formula, space group, system, method, result, experiment
alpha-plumbous oxide, -, "under uniaxial strain of +1.6% in the [100] direction, other dimensions fixed", TM, calculated smallest direct gap 2.307 eV, "unstrained PbO (P4/nmm): smallest direct gap 2.84 eV (300 K, optical absorption)"
BaPBiO6, P312, -, HSE06, calculated smallest direct gap 3.253 eV; Hill-averaged shear modulus G_H 45.19 GPa; polycrystalline Young's modulus (Hill) 118.8 GPa; elastic stiffness coefficient c11 230.3 GPa; elastic stiffness coefficient c12 118.8 GPa; elastic stiffness coefficient c13 50.26 GPa, -